Sc₃Fe₄IrC₂ in P4/mbm, #127 was studied in GGA-PBE, where its volume equals 12.4 Å³ per atom. AlVN₂H in P6̄m2, #187 (biaxially strained by +1% in the (0001) plane) was studied in PET-OMat-S (machine-learned potential), where its volume equals 9.2 Å³ per atom. Within GGA-PBEsol, Na₃SbAs₂Cl₂ in Fmm2, #42 (under 1.5 GPa) is found to have a volume of 22.4 Å³ per atom. Hf₃GeO₈ in Cmmm, #65 was studied in GGA-PBE, where its volume equals 10.7 Å³ per atom. SiO₂ (silicon dioxide) in I4₁/amd, #141 (-0.8% [100] uniaxial strain) was studied in SevenNet-0+D3(BJ) (machine-learned potential), where its volume equals 8.5 Å³ per atom. In experiments on unstrained SiO2 (P3221), the volume is 12.56 Å³/atom (diffraction). Within GGA-PBE, W₂As₃ in C2/m, #12 (+1.6% [100] uniaxial strain) is found to have a volume of 17.9 Å³ per atom. In3Cu5O4 in Cm (at 7.5 GPa) was studied in SevenNet-0 (machine-learned potential), where its volume equals 14.6 Å³ per atom. ScTaO₄ (scandium tantalate) in Cmmm, #65 was studied in GGA-PBE, where its volume equals 12.2 Å³ per atom. GeSnSTe in P4/mmm, #123 was studied in r²SCAN, where its volume equals 25.9 Å³ per atom. Within SevenNet-l3i5 (machine-learned potential), Ba₂TiSnO₆ in Fm3̄m, #225 is found to have a volume of 13.9 Å³ per atom. Si₂TeO₃ in C2, #5 was studied in GGA-PBE, where its volume equals 20.0 Å³ per atom. Within GGA-PBEsol, La₂NiTi₃O₁₀ in I4̄m2, #119 (biaxially strained by +3% in the (110) plane) is found to have a volume of 12.0 Å³ per atom. Within SevenNet-l3i5 (machine-learned potential), AgCrZrTe₄ in P2/m, #10 is found to have a volume of 28.5 Å³ per atom. α-AuO₂F₆ (biaxially strained by +3% in the (001) plane) was studied in r2SCAN+D3(BJ), where its volume equals 12.9 Å³ per atom. In the lab, unstrained AuO2F6 (P-1) shows a volume of 13.06 Å³/atom (diffraction). beta-Fe2PO5 in I41/amd was studied in GGA-PBEsol, where its volume equals 11.1 Å³ per atom. Measurements on it find a volume of 11.13 Å³/atom (17 K, diffraction). Within GGA-PBE, PtCdS₂ in P4/mmm, #123 is found to have a volume of 18.2 Å³ per atom. SnBi₂S₂Te₂ in I4̄m2, #119 was studied in GGA-PBE, where its volume equals 30.5 Å³ per atom. GeSiO₄ in P2₁, #4 was studied in SevenNet-0 (machine-learned potential), where its volume equals 16.2 Å³ per atom. Within MACE-MPA-0 (machine-learned potential), AgPdGa₆ in P4/mmm, #123 is found to have a volume of 18.9 Å³ per atom. Within PW91, VTaO₄ in Cmmm, #65 (under 10 GPa) is found to have a volume of 10.7 Å³ per atom. MgCoO₂ in Cm, #8 was studied in rigid-ion Morse (force field), where its volume equals 12.0 Å³ per atom. AgCuHg in Imma, #74 was studied in PW91, where its volume equals 17.3 Å³ per atom. Within rev-vdW-DF2, PbSnSbCl in Amm2 is found to have a volume of 30.2 Å³ per atom. Within GGA-PBE, Ge₂Si in P3m1, #156 is found to have a volume of 22.6 Å³ per atom.